Computed values

When H2O (hexagonal, P63/mmc) is measured, the cohesive energy is 3.3365 eV per atom (0 K). When H2O (low density amorphous ice) is measured, the density is 0.94 g/cm³ (at atmospheric pressure, formed by heating high density form to 117 K). orthorhombic water (H2O) [Cmcm] was studied in r²SCAN+rVV10, where its mass density equals 1.45 g/cc and its cohesive energy equals 3.51 eV atom⁻¹.

Within DFT (r2SCAN), tetragonal NbTi2As [P4_2/mmc] is found to have a mass density of 6.78 g/cc, a signed distance to the hull of all other phases (positive above) of 221 meV per atom and a Fermi-level density of states of 1.26 per eV per atom.

Experiment gives Li2S (Fm-3m) a volume of 15.62 Å³/atom (diffraction). Within DFT (r2SCAN), antifluorite lithium sulfide [Fm-3m] is found to have a mean atomic volume of 15.4 Å³ per atom.

Within hybrid DFT (HSE06), monoclinic Rh2NaKO4 [P2/m] is found to have a calculated band-gap energy of 2.81 eV.

Within hybrid DFT (HSE06), rhombohedral lanthanum indate (LaInO3) [R3c] is found to have a magnetization M of 0.00 μ_B/atom.

monoclinic PdGeS3 [C2/m] was studied in r²SCAN+rVV10, where its lowest optical phonon frequency equals 51 cm^-1 and its wavenumber of the highest vibrational mode at the Brillouin zone center with TO–LO splitting equals 429 cm^-1.

hexagonal PtLi [P-6m2] was studied in DFT (r2SCAN), where its calculated band-gap energy equals 0.00 eV.

hexagonal In2Ba [P6_3/mmc] was studied in DFT (r2SCAN), where its mass density equals 6.12 g/cc, its signed distance to the hull of all other phases (positive above) equals 18 meV per atom, its cohesive energy equals 2.92 eV atom⁻¹ and its Fermi-level density of states equals 0.04 per eV per atom.